First-principles data

Calculations on TaNb3CN3 (#25) (uniaxial [001] strain of +0.5%) with DFT-PBEsol yield a longest distance from N to its first shell of neighbours of 2.277 Å and a mean transverse strain of -0.117 %.
Calculations on ordered Mg0.5Zn0.5O (#156) (uniaxial [11-20] strain of -1.6%) with DFT-PBE yield a calculated smallest direct gap of 1.683 eV. Experiment gives Mg0.5Zn0.5O (alloy, P63mc) a band gap of 4.5 eV (film).
With DFT-PBE, we obtain for Y4S5O (#8) a density of 3.993 g/cm³, a mean distance to the nearest neighbour of 2.538 Å, a lattice constant a of 16.62 Å, a lattice constant b of 3.983 Å, a lattice constant c of 7.309 Å and a β of the conventional cell of 113.9 °.
With LAK, we obtain for a sheet of Sb2Se2Te (+1.5% in-plane biaxial strain) (remark: doubtful) an electron affinity of 5.02 eV.